First-principles data

Calculations on orthorhombic NiGe ((010) biaxial strain, ε = -0.8%) with PBE yield a cell parameter a of 5.359 Å, a cell parameter along the b axis of 3.511 Å, a cell length c of 5.803 Å, a ρ of 7.990 g/cm^3, a nearest-neighbor distance averaged over all atoms of 2.351 Å and a smallest first-neighbour distance of nickel of 2.351 Å. Experiment gives NiGe (Pnma) a = 5.381, b = 3.428, c = 5.811 Å (on the paper's own axes).
Calculations on cubic HfSiO4 (space group F-43m, no. 216) ((001) biaxial strain, ε = -0.75%) with PBEsol yield a total energy per atom referenced to zero strain of 0.546 meV/atom and a mean biaxial stress (tension positive) of -0.511 GPa.
Calculations on cubic LaAlO3 (space group Pm-3m) (+1% biaxial strain in the (001) plane) with revPBE+D3(BJ) yield a total energy per atom referenced to zero strain of 2.518 meV/atom and a mean biaxial stress (tension positive) of 3.666 GPa.
Calculations on CdTe (uniaxial strain ∥ [111]: +1%, transverse dimensions constant) with PBEsol yield a total energy per atom referenced to zero strain of 0.550 meV/atom and an axial stress under uniaxial loading (tensile positive) of 0.674 GPa.
Calculations on orthorhombic Ta2Cr3NbC6 (space group Pmmm, no. 47) (ε_[010] = -0.75%, uniaxial) with PET-OMat-S (machine-learned potential) yield a volume of 10 Å3/atom.
With PBE, we obtain for orthorhombic perovskite LaCrO3 (magnetic moments reversed on every other (110) plane) a magnetic moment per atom of 0.0 μB/atom.
With r2SCAN, we obtain for monoclinic Mg5ZnS6 (space group C2/m, no. 12) (ε_[100] = -2%, uniaxial) a total energy per atom referenced to zero strain of 3.146 meV/atom and an axial stress under uniaxial loading (tensile positive) of -2.923 GPa.
With PBEsol, we obtain for MgSO4 (space group I-4) a calculated direct band gap of 5.666 eV.
Calculations on KF (space group Fm-3m) (+0.5% uniaxial strain along [111]) with PBEsol yield a volume of 19 Å3/atom. When unstrained KF (Fm-3m) is measured, the volume is 19.11 Å³/atom (diffraction).
With PET-OMAD-S (machine-learned potential), we obtain for Al3Nb3N8 (space group R-3m) a lowest q = 0 optical phonon frequency ν_opt (minus sign if imaginary) of 75.99 cm-1.
With LDA, we obtain for LaFeO3 (space group Imma) (at 3 GPa) a magnetic moment per atom of 0.6 μB/atom. Experimentally, LaFeO3 (orthorhombic perovskite, Pnma) at ambient pressure has a saturation moment per atom of 0.0088 μB (single crystal, in a saturating field, weak ferromagnetic moment of canted antiferromagnet, bulk).
Calculations on MgZnO2 (space group Cm) (+2.4% uniaxial strain along [010]) with r2SCAN yield an average electron effective mass of 0.29 m₀.
Calculations on trigonal ZnGeN2 (space group P3m1, no. 156) with r2SCAN yield a formation enthalpy of -0.1 eV per atom.
With r2SCAN, we obtain for orthorhombic ordered Cd0.25Hg0.75S0.25Te0.75 (space group Pmm2, no. 25) a lowest q = 0 optical phonon frequency ν_opt (minus sign if imaginary) of 15.61 cm-1.
With WC, we obtain for tetragonal In (space group I4/mmm, no. 139) a volume of 26 Å3/atom. Experimentally, In (I4/mmm) has a volume of 25.49 Å³/atom (diffraction).
Calculations on Mo4S5SeTe2 (space group P3m1) (at 4 GPa) with PBE+D3(BJ) (remark: doubtful) yield an average DOS within approximately ±0.4 eV of the Fermi level of 0.115 states/eV per atom.